At the PET-OMAD-S (machine-learned potential) level, KSr2AsI2 in P-6m2, No. 187 shows a lowest optical phonon at the zone centre (negative if imaginary) of 45.35 cm⁻¹.
At the DFT (PBEsol) level, hafnium titanate in P21, No. 4 (ε_biax = +1.6% in the (001) plane) shows an energy relative to the unstrained cell of 6.406 meV/atom and a mean in-plane stress, positive in tension of 6.238 GPa.
According to r2SCAN meta-GGA, LaBaPI2 in P-6m2 (at 6 GPa) has a calculated band gap of 0.2 eV.
According to DFT-LDA, MoAl4 in Immm, No. 71 (under 2 GPa pressure) has a net magnetic moment of 0.0 μB per atom.
At the r2SCAN meta-GGA level, MoPd2NiGe2 in P-4m2, No. 115 ((100) plane strained biaxially by -2.4%, remaining dimensions unchanged) shows a mean in-plane stress, positive in tension of -10.24 GPa.
According to DFT (PBEsol), cesium hexafluorosilicate in Fm-3m, No. 225 (under 5 GPa pressure) has a static dielectric constant of 4.
At the r2SCAN+D3(BJ) level, Y2Bi2Se3Te3 in Cm, No. 8 (ε_biax = -4.5% in the (100) plane) shows a lattice constant a of 20.95 Å, a lattice constant b of 4.050 Å, a lattice constant c of 7.007 Å, a density of 6.832 g/cm³, a mean distance to the nearest neighbour of 2.886 Å and a shortest distance from Te to its first shell of neighbours of 2.942 Å.
At the MACE-MPA-0 (machine-learned potential) level, InGaNSb in R3m, No. 160 ((0001) plane strained biaxially by +2.4%, remaining dimensions unchanged) shows an energy relative to the unstrained cell of 9.187 meV/atom and a mean in-plane stress, positive in tension of 2.649 GPa.
At the DFT (PBEsol) level, ReIrCu2N6 in R-3, No. 148 (under 8 GPa pressure) shows a volume of 10 Å³ per atom.
At the r2SCAN meta-GGA level, a two-dimensional structure of HfMoS4 (fixed TiMoS4 cell) shows a density of states within about 0.2 eV of the Fermi level of 0.468 states/eV per atom.
According to DFT (PBEsol), GaAl2BP4 in Cm, No. 8 has a density of 2.987 g/cm³, a mean distance to the nearest neighbour of 2.175 Å, a lattice constant a of 13.67 Å, a lattice constant b of 3.667 Å, a lattice constant c of 6.426 Å and a β of the conventional cell of 116.9 °.
According to SCAN, CsVMo2O8 in P-3m1 has a net magnetic moment of 0.2 μB per atom.
According to DFT (PBEsol), Ca3BaO in Pm-3m has a density of states within about 0.2 eV of the Fermi level of 0.673 states/eV per atom.
According to DFT-LDA, Ge6SSe2Te3 in C2/m, No. 12 has a calculated band gap of 0.2 eV.
According to r2SCAN meta-GGA, B3P2As in I-4m2 (+0.5% uniaxial strain along [100]) has a lattice constant c of 13.84 Å, a density of 3.795 g/cm³, a mean distance to the nearest neighbour of 1.988 Å, a shortest distance from As to its first shell of neighbours of 2.044 Å, a longest distance from As to its first shell of neighbours of 2.048 Å and a mean transverse strain of -0.056 %.
At the PET-MAD-S 1.6 (machine-learned potential) level, TaMoW2 in Pmmm, No. 47 (remark: without LO-TO splitting) shows a highest zone-center phonon frequency of 223 cm⁻¹.
According to DFT (PBE), Hf3TiO8 in Pmmm, No. 47 (remark: doubtful: it includes the strain energy of another functional's geometry) has a formation energy of -3.4 eV per atom.
According to GW (G0W0 from PBE), wurtzite indium phosphide has a calculated band gap of 1.3 eV. As measured, InP (P63mc) has a band gap of 1.42 eV (nanostructure, 300 K, photoluminescence).
At the DFT (PBEsol) level, CdGeAs4O2 in P-6m2 shows a density of 6.245 g/cm³, a mean distance to the nearest neighbour of 2.498 Å, a lattice constant a of 3.013 Å, a lattice constant c of 17.48 Å and a mean distance from the O site to its 3 nearest neighbours of 2.056 Å.
According to SevenNet-l3i5 (machine-learned potential), InGaN2 in P3m1 (-1% biaxial strain in the (0001) plane) has an energy relative to the unstrained cell of 2.525 meV/atom and a mean in-plane stress, positive in tension of -2.959 GPa.
According to GLLB-SC, PbHfO3 in Pm-3m (on the lattice of PbTiO3) has a hole mass (harmonic mean over directions) of 0.476 m_e.
According to MACE-MPA-0 (machine-learned potential), B2NP in P3m1, No. 156 (-0.5% uniaxial strain parallel to [1-100]) (remark: without LO-TO splitting) has a highest zone-center phonon frequency of 732 cm⁻¹.
According to r2SCAN meta-GGA, Cd7Sb in P4/mmm, No. 123 has a density of 8.231 g/cm³, a mean distance to the nearest neighbour of 3.126 Å, a lattice constant a of 4.512 Å, a lattice constant c of 9.004 Å and a mean distance from the Sb site to its 12 nearest neighbours of 3.244 Å.
According to DFT (PBE), spinel CuTi2S4 (remark: doubtful) has a density of states within about 0.4 eV of the Fermi level of 0.479 states/eV per atom.
At the DFT (PBE) level, ScCu2GaO4 in P-3m1, No. 164 (fixed ScCu2InO4 cell) shows a lowest optical phonon at the zone centre (negative if imaginary) of 56.21 cm⁻¹.
According to PET-OMat-S+D3(BJ) (machine-learned potential), alumina in Pna21, No. 33 (ε_biax = +1% in the (001) plane) has a volume of 9 Å³ per atom. Experimentally, unstrained Al2O3 (Pna21) has a volume of 9.03 Å³/atom (diffraction).
According to DFT (PBEsol), HfZr3O8 in C2/c, No. 15 has a volume of 11 Å³ per atom.
At the DFT (PBEsol) level, Al2ScN3 in P3m1, No. 156 (+4.5% uniaxial strain parallel to [1-100]) shows a mean transverse strain of -1.453 %.
At the HSE06@PBE level, lithium strontium orthosilicate in P3121, No. 152 shows a calculated smallest direct gap of 6.723 eV.
According to DFT (PBE), AlGe2TaO6 in P4/mmm, No. 123 (under 5 GPa pressure) has a calculated band gap of 1.3 eV.
According to DFT (PBEsol), a two-dimensional structure of ZrVS4 has a net magnetic moment of 0.2 μB per atom.
At the r2SCAN meta-GGA level, Ba3Sn2 in P43212, No. 96 (-0.5% uniaxial strain parallel to [001]) shows a calculated smallest direct gap of 0.808 eV.